Simulation summary

formula & space group & case & lab value & method & calculated direct band gap [eV] \\
\hline
CdHgS$_{4}$Zn$_{2}$ & I$\bar{4}$2m & -2% uniaxial strain parallel to [001] & - & EV93 & 1.652 \\
Pb5Sn2Se2Te5 & R3m & at 1 GPa & - & r2SCAN meta-GGA & 0.600 \\
coesite (SiO2) & C2/c & +1.6% biaxial strain in the (010) plane, other dimensions held & unstrained SiO2 (P42/mnm): optical gap 8.75 eV (single crystal, 290 K, optical absorption threshold) & GW (G0W0 from r²SCAN) & 8.892 \\
C$_{6}$GeSi$_{5}$ & P$\bar{4}$m2 & - & - & HSE06 hybrid DFT & 2.253 \\
Ge2H12B2N2 & P21/c & at 3 GPa & - & LC-ωPBE & 9.812 \\
C$_{20}$H$_{17}$N$_{3}$O$_{3}$ & P1 & under 4 GPa & - & DD-RSH-CAM & 5.333 \\
Hg$_{2}$MgSeTe$_{2}$ & P3m1 & - & - & PBE0 & 1.131 \\
ordered HfS$_{0.5}$Se$_{1.5}$ & P3m1 & biaxially strained by -2% in the (0001) plane & unstrained HfS0.5Se1.5 (alloy, P-3m1): band gap 1.35 eV (300 K, optical absorption edge) & HSE06 hybrid DFT & 1.923 \\